2H-WSSe (P63mc)
functional: rev-vdW-DF2
calculated band gap: 0.78 eV
experiment: WSSe (P3m1): optical gap 1.89 eV (film, 1 layer, 4 K, reflectance contrast and photoluminescence)

monoclinic ordered In$_{0.5}$Ga$_{0.25}$Al$_{0.25}$As (Cm), (010) facet, t$_{film}$ = 10.5 Å
functional: HSE06@PBE
calculated band gap: 1.41 eV

GeSi3O8 (Immm)
functional: HSE06@PBE
calculated band gap: 5.50 eV

IrCu (P-6m2), (11-20) surface, 4.0 Å film
functional: DFT-LDA
calculated band gap: 0.00 eV

YSc2InN4 (I-4m2), (100) surface, 11.6 Å film
functional: DFT (PBEsol)
calculated band gap: 0.98 eV

zinc-blende CdTe (F-43m), (110) surface, 9.2 Å film
functional: HSE06@PBE
calculated band gap: 2.15 eV
experiment: bulk CdTe (F-43m): band gap 1.51 eV (single crystal, 300 K, optical absorption)

orthorhombic SnGeSi$_{4}$ (Imm2)
functional: DFT-LDA
calculated band gap: 0.18 eV

Ca2OsH6 (Fm-3m)
functional: DFT (PBEsol)
calculated band gap: 2.64 eV

orthorhombic BaSO$_{3}$ (Pnma)
functional: B3LYP
calculated band gap: 6.51 eV

monoclinic ordered In$_{0.5}$Ga$_{0.25}$Al$_{0.25}$As$_{0.75}$P$_{0.25}$ (Cm), (010) facet, t$_{film}$ = 6.2 Å
functional: PBE0@PBE
calculated band gap: 1.63 eV

B3 AlP
functional: PBE0
calculated band gap: 3.12 eV
experiment: band gap 2.45 eV (300 K, indirect absorption edge)

NiAs-type IrSn, (10-10) facet, t$_{film}$ = 10.4 Å
functional: DFT (PBE)
calculated band gap: 0.00 eV

orthorhombic ordered Sb$_{2}$S$_{1.5}$Se$_{1.5}$ (Pmc2$_{1}$), atomically thin sheet, 2L
functional: HSE06@PBE
calculated band gap: 1.33 eV
experiment: Sb2S1.5Se1.5 (alloy, Pnma): band gap 1.33 eV (nanostructure, optical absorption)

wurtzite ZnO
functional: GLLB-SC
calculated band gap: 2.33 eV
experiment: band gap 3.3 eV (298 K)

wurtzite ZnSe, (10-10) facet, t$_{film}$ = 13.8 Å
functional: HSE06@PBE
calculated band gap: 2.66 eV
experiment: bulk ZnSe (wurtzite, P63mc): band gap 2.8 eV (0 K, direct)

tetragonal SrCaPCl (P4/mmm), (110) facet, t$_{film}$ = 6.1 Å
functional: DFT (r2SCAN)
calculated band gap: 1.53 eV

CdBe4S3Se2 (R3m), (11-20) surface, 5.4 Å film
functional: hybrid DFT (HSE06)
calculated band gap: 3.38 eV

Sb2Se3 (Pnma), sheet, 2 layers
functional: BLYP+D3
calculated band gap: 0.79 eV
experiment: bulk Sb2Se3 (Pnma): band gap 1.15 eV

tetragonal ordered Al$_{0.5}$In$_{0.5}$N (P-4m2)
functional: DFT (r2SCAN)
calculated band gap: 1.54 eV
experiment: Al0.5In0.5N (alloy, wurtzite, P63mc): optical gap 2.56 eV (film, sputtered on sapphire, degenerate n-type 10^20-10^21 cm-3, Burstein-Moss shifted)

beta-PbF$_{2}$
functional: MS2
calculated band gap: 4.43 eV
experiment: band gap 5.0 eV (CaF2 type, approximate)

monoclinic Ge$_{2}$Sc$_{2}$SeTe$_{4}$ (Cm)
functional: r2SCAN+rVV10
calculated band gap: 0.94 eV

tetragonal ordered Sn$_{0.5}$Ge$_{0.5}$O$_{2}$ (I4$_{1}$/a), (001) facet, t$_{film}$ = 8.0 Å
functional: MS2
calculated band gap: 1.63 eV

trigonal Pb$_{3}$S$_{2}$Se (P-3m1), (11-20) facet, t$_{film}$ = 4.2 Å
functional: LAK
calculated band gap: 2.00 eV

orthorhombic AgCuS (Cmcm), (010) facet, t$_{film}$ = 13.5 Å
functional: DFT (PBEsol)
calculated band gap: 0.24 eV
experiment: bulk AgCuS (room-temperature orthorhombic (beta), Cmc21): band gap 0.9 eV (optical diffuse reflectance)

monoclinic ordered ZrSSe$_{0.5}$Te$_{0.5}$ (Pm), atomically thin sheet, 3L
functional: r2SCAN+D3(BJ)-ATM
calculated band gap: 0.23 eV

α-SnSe, atomically thin sheet, 3L
functional: HSE06@PBE
calculated band gap: 1.20 eV
experiment: SnSe (alpha phase, Pnma): band gap 1.4 eV (few layers, film, 6 layers, 4.2 K, scanning tunneling spectroscopy)

HfZrCN (R3m), (11-20) surface, 9.8 Å film
functional: DFT (PBEsol)
calculated band gap: 0.00 eV

ordered Sc$_{0.5}$In$_{0.5}$N, film, in (010) orientation,, around 9 Å in thickness
functional: LAK
calculated band gap: 1.90 eV

trigonal In$_{3}$PAs$_{2}$ (P3m1), (11-20) facet, t$_{film}$ = 6.4 Å
functional: HSEsol
calculated band gap: 0.96 eV
experiment: bulk In3PAs2 (alloy, F-43m): band gap 0.7 eV (0 K, transmission edge and photoluminescence)

rhombohedral ordered CdS$_{0.25}$Se$_{0.25}$Te$_{0.5}$ (R3m), (11-20) facet, t$_{film}$ = 8.8 Å
functional: DFT (r2SCAN)
calculated band gap: 1.77 eV

tetragonal Ge$_{2}$CO$_{2}$ (I-4m2), atomically thin sheet, 5L
functional: PBE0@PBE
calculated band gap: 3.63 eV

rhombohedral ordered Hf$_{0.5}$Zr$_{0.5}$NiSn (R3m), (11-20) facet, t$_{film}$ = 6.4 Å
functional: DFT-LDA
calculated band gap: 0.00 eV